Compound	Symmetry	System	Method	Remark	Result	measured
WVS3Te	P3m1	on the lattice of WMoS3Te	PBE+D3(BJ)	-	average nearest-neighbor distance 2.438 Å; avg. NN distance at the V site (6 neighbors) 2.373 Å	-
FeCo$_2$NiB$_2$	Cm, #8	-	PET-OMat-S (machine-learned potential)	-	lowest zone-centre optic mode frequency (negative when imaginary) 125.8 1/cm	-
MoHfS$_4$	Cmmm, #65	-	DFT (PBE)	-	mean atomic volume 20.9 Å3/atom	-
NiCdO$_4$	Imma, #74	-	DFT (PBEsol)	-	lattice parameter a 5.187 Å; lattice parameter b 7.122 Å; c-axis lattice parameter 9.525 Å; ρ 4.438 g/cm³; average nearest-neighbor distance 1.740 Å; smallest first-neighbour distance of nickel 1.838 Å	-
ordered MoAs$_{0.75}$P$_{0.25}$	C2, #5	-0.5% biaxial strain in the (100) plane	DFT-LDA	-	mean atomic volume 15.1 Å3/atom	-
SnHgTeSe	-	sheet, +1.5% uniaxial strain in its plane, at right angles to a shortest lattice vector	DFT (PBE)	doubtful	work function Φ 4.65 eV	-
ordered Hf$_{0.5}$Zr$_{0.5}$Si	Pmc2$_1$, #26	-	DFT (PBEsol)	-	ρ 7.968 g/cm³; average nearest-neighbor distance 2.579 Å	-
cubic double perovskite Ba$_2$BiTaO$_6$	-	+1% biaxial strain in the (110) plane	DFT (PBEsol)	-	computed electronic band gap 2.47 eV	Ba2BiTaO6 (R-3): band gap 3.2 eV (film, 40 nm, optical absorption)
WSSe	-	freestanding sheet, +1.5% uniaxial strain along a shortest lattice vector	DFT (PBEsol)	-	average nearest-neighbor distance 2.439 Å; thickness between the outermost atoms 3.228 Å; smallest first-neighbour distance of tungsten 2.401 Å; largest W–ligand distance in the first coordination shell 2.526 Å; in-plane strain perpendicular to the loading direction -0.292 %	-
Ti3Ni3GeSi2	P-62m	-	MACE-MPA-0 (machine-learned potential)	without LO-TO splitting	highest-frequency Γ mode without LO–TO splitting 374 1/cm	-
LiZrPt$_2$	Fm$\bar{3}$m, #225	at 4 GPa	PET-OMAD-S (machine-learned potential)	without LO-TO splitting	highest-frequency Γ mode without LO–TO splitting 391 1/cm	-
NbMo$_3$C$_2$N$_2$	P3m1, #156	+1.6% uniaxial strain along [11-20]	DFT (PBEsol)	-	lattice parameter a 2.893 Å; c-axis lattice parameter 11.33 Å; ρ 8.669 g/cm³; average nearest-neighbor distance 2.168 Å; smallest first-neighbour distance of carbon 2.145 Å; largest C–ligand distance in the first coordination shell 2.242 Å	-
MoHf2CN2	Imm2	-	r2SCAN meta-GGA	doubtful: it includes the strain energy of another functional's geometry	ΔE$_f$ -1.29 eV atom⁻¹	-
TaSiCSn	P3m1	-	r2SCAN meta-GGA	-	DOS within ~0.4 eV of E$_F$ 0.624 states/eV per atom	-
ScBP$_2$	P$\bar{3}$m1, #164	+1.5% uniaxial strain along [0001], other dimensions held	r2SCAN meta-GGA	-	computed electronic band gap 0.00 eV	-
MgCdHgSe3	P3m1	-	DFT (PBEsol)	doubtful: the gap is so narrow that the bands may be inverted	hole conductivity effective mass (directional harmonic mean) 0.079 m₀	-
GaVCSn	P3m1, #156	-	vdW-DF-cx	-	DOS within ~0.2 eV of E$_F$ 0.623 states/eV per atom; average electron speed at the Fermi level 2.567 10⁵ m/s; near-E$_F$ spin polarization 10.88 %; maximum local spin moment 0.199 μ_B	-
InAs	P63/mmc	-	DFT (PBE)	-	computed electronic band gap 0.00 eV	InAs (F-43m): band gap 0.35 eV (298 K)
wurtzite AlN	P6$_3$mc, #186	-0.8% biaxial strain in the (10-10) plane	DFT (PBEsol)	-	total (electronic + ionic) dielectric constant 8.6	unstrained AlN (wurtzite, P63mc): static permittivity 9.14 (300 K, reflectivity)
Ga3AlAs4	Pm	+2% biaxial strain in the (001) plane, other dimensions held	HSE06@PBE	-	computed direct band gap 1.175 eV	Ga0.75Al0.25As (alloy, F-43m): band gap 1.81 eV (film, 300 K, direct, reflectivity)
Ti$_3$VS$_8$	P2/m, #10	on the lattice of Hf3VS8	DFT-LDA	-	DOS within ~0.4 eV of E$_F$ 0.462 states/eV per atom; near-E$_F$ spin polarization 42.89 %; maximum local spin moment 0.981 μ_B	-
Fe6CoNi5	P4/mmm	+3% biaxial strain in the (001) plane	MEAM (force field)	-	E$_{strain}$ 15.03 meV atom⁻¹; avg. in-plane stress (+ = tension) 5.781 GPa	-
HfSiC2	R3m	-	HSE06@PBE	-	computed direct band gap 2.114 eV	-
TaMoS$_2$Se$_2$	P3m1, #156	-	SCAN	-	DOS within ~0.2 eV of E$_F$ 0.413 states/eV per atom	-